DFT results

At the HSE06 level, dipotassium oxide in Pnma shows a calculated lowest direct bandgap of 3.67 eV. At the HSE06 level, PtSnS in Pmn2_1 shows a calculated lowest direct bandgap of 1.35 eV. At the r2SCAN+D4 level, CdB26N26 in P321 shows a calculated lowest direct bandgap of 4.02 eV. According to r2SCAN, Ca2ScVO6 in R3 has a calculated lowest direct bandgap of 2.28 eV. At the HSE06 level, InGa2Se3 in C2/m shows a calculated lowest direct bandgap of 1.38 eV. According to HSE06, NaVWO6 in Cc has a calculated lowest direct bandgap of 3.96 eV. According to HSE06, rock-salt silver chloride in Fm-3m has a calculated lowest direct bandgap of 4.61 eV. Experiment gives AgCl (Fm-3m) a smallest direct gap of 5.1 eV (roughly, at an unstated temperature, from the absorption edge). According to HSE06, K2AgAsCl6 in Fm-3m has a calculated lowest direct bandgap of 3.27 eV, a D_calc of 2.84 g/cm³ and an energy above the convex hull of competing phases of 48 meV/atom. At the HSE06+D3 level, orthorhombic perovskite sodium zinc fluoride shows a calculated lowest direct bandgap of 6.41 eV, a D_calc of 4.20 g/cm³ and an energy above the convex hull of competing phases of -12 meV/atom. At the PBE level, SnBr2Cl4 in C222 shows a calculated lowest direct bandgap of 0.12 eV. At the HSE06 level, GaNS2Cl6 in Imm2 shows a calculated lowest direct bandgap of 2.77 eV. At the HSE06 level, Na2ZnSnSe4 in I-4 shows a calculated lowest direct bandgap of 2.34 eV. At the HSE06 level, AgGe2SbTe4 in R3m shows a calculated lowest direct bandgap of 0.90 eV. According to HSE06, Mg2NbBO6 in Pnma has a calculated lowest direct bandgap of 5.46 eV. At the HSE06 level, LiMg2TcN4 in Cmc21 shows a calculated lowest direct bandgap of 3.33 eV. At the r2SCAN level, NaAlSe2 in I4/mcm shows a calculated lowest direct bandgap of 3.28 eV.